Calculated properties

With r2SCAN meta-GGA, we obtain for Zr<sub>2</sub>Rh (I4/mcm, tetragonal) (-0.75% biaxial strain in the (001) plane) a volume of 19.7 Å³ per atom.

Calculations on KFeHf2O6 (Amm2) with DFT (PBEsol) (remark: not the ground state) yield a volume of 13.6 Å³ per atom.

Calculations on MgCdTe<sub>2</sub> (P3m1, trigonal) with DFT-LDA yield a volume of 32.8 Å³ per atom.

Calculations on Al2PSb (Ima2) with DFT (PBEsol) yield a volume of 24.6 Å³ per atom.

Calculations on TaVMo2Se8 (P-6m2) with PBE+D3(BJ) yield a volume of 20.0 Å³ per atom.

Calculations on InAuS3 (Cc) (+1.5% biaxial strain in the (001) plane) with DFT (PBEsol) yield a volume of 23.7 Å³ per atom.

With DFT (PBE), we obtain for KGeAsBr2 (P-6m2, no. 187) (at 1.5 GPa) a volume of 31.3 Å³ per atom.

With DFT-LDA, we obtain for Ga<sub>2</sub>AlAs<sub>3</sub> (P3m1, trigonal) a volume of 22.2 Å³ per atom.

With PET-OMAD-S (machine-learned potential), we obtain for Au<sub>3</sub>Ge (Fm-3m, cubic) a volume of 17.4 Å³ per atom.

With DFT-LDA, we obtain for ZrTa<sub>3</sub>Si<sub>4</sub> (Pmm2, orthorhombic) a volume of 15.7 Å³ per atom.

With DFT (PBEsol), we obtain for Na2HgGeO4 (Pmm2) (at 3 GPa) a volume of 11.6 Å³ per atom.

With PET-MAD-S 1.6 (machine-learned potential), we obtain for LiAc<sub>4</sub>HgGe<sub>2</sub> (R-3m, rhombohedral) (+3% uniaxial strain along [0001]) a volume of 30.7 Å³ per atom.

Calculations on CsNaMnH<sub>6</sub> (F-43m, cubic) with DFT (PBE) yield a volume of 16.7 Å³ per atom.

With PET-OMat-S (machine-learned potential), we obtain for L12 YAl3 (Pm-3m) a volume of 19.4 Å³ per atom.

Calculations on PbSnSeTe (R3m, rhombohedral) (-1.2% biaxial strain in the (0001) plane) with TPSS yield a volume of 30.7 Å³ per atom.

With EAM (force field), we obtain for PdNi (R-3m, rhombohedral) a volume of 13.2 Å³ per atom.

With r2SCAN meta-GGA, we obtain for Sn<sub>3</sub>SiGe<sub>2</sub> (Imm2, orthorhombic) (+1% biaxial strain in the (001) plane) a volume of 28.6 Å³ per atom.

With r2SCAN meta-GGA, we obtain for CaMn<sub>2</sub>O<sub>4</sub> (I4<sub>1</sub>/a, tetragonal) (remark: not the ground state) a volume of 11.8 Å³ per atom. In the lab, CaMn2O4 (Pbcm) shows a volume of 10.84 Å³/atom (280 K, diffraction).

Calculations on Ba<sub>5</sub>Cr<sub>2</sub>BiO<sub>10</sub> (I4/mmm, tetragonal) with PBE+U yield a volume of 16.3 Å³ per atom.

Calculations on Hf<sub>3</sub>CN<sub>2</sub> (Cmmm, orthorhombic) with PET-OMat-S (machine-learned potential) yield a volume of 12.0 Å³ per atom.

Calculations on Rh<sub>4</sub>Ti<sub>3</sub>Al (Im-3m, cubic) with LAK yield a volume of 15.0 Å³ per atom.

With DFT (PBEsol), we obtain for TaRu<sub>3</sub> (Pm-3m, cubic) (+1.5% uniaxial strain along [110]) a volume of 14.4 Å³ per atom.

With optB88-vdW, we obtain for NbMoSe<sub>3</sub>Te (P3m1, trigonal) a volume of 23.4 Å³ per atom.

Calculations on GaBP<sub>2</sub> (P-4m2, tetragonal) with r2SCAN+rVV10 yield a volume of 15.6 Å³ per atom.

Calculations on Ge<sub>5</sub>Si<sub>3</sub> (P3m1, trigonal) (-0.5% uniaxial strain along [11-20]) with PW91 yield a volume of 22.5 Å³ per atom.

With CHGNet 0.3.0 (machine-learned potential), we obtain for SiGe5N8 (Pm) (+2.4% biaxial strain in the (001) plane) a volume of 12.6 Å³ per atom.

With PBEsol+D3(BJ), we obtain for delta′-LiAl<sub>3</sub> (Pm-3m, cubic) a volume of 15.5 Å³ per atom.

With DFT (PBE), we obtain for Ir3Ni3GeSi2 (P-6) (-1.5% biaxial strain in the (0001) plane) a volume of 12.7 Å³ per atom.

With PET-OMAD-S+D3(BJ) (machine-learned potential), we obtain for KBiHf<sub>2</sub>O<sub>6</sub> (Pmm2, orthorhombic) a volume of 13.7 Å³ per atom.

With PET-OMat-S (machine-learned potential), we obtain for MoSiC<sub>2</sub> (P3m1, trigonal) a volume of 11.6 Å³ per atom.

Calculations on Al<sub>4</sub>PAs<sub>3</sub> (Amm2, orthorhombic) with DFT-LDA yield a volume of 21.8 Å³ per atom.

Calculations on Li<sub>6</sub>TeO<sub>6</sub> (R-3, rhombohedral) (+1.2% biaxial strain in the (0001) plane) with PET-OMAD-S (machine-learned potential) yield a volume of 10.3 Å³ per atom. In the lab, unstrained Li6TeO6 (R-3) shows a volume of 9.69 Å³/atom (diffraction).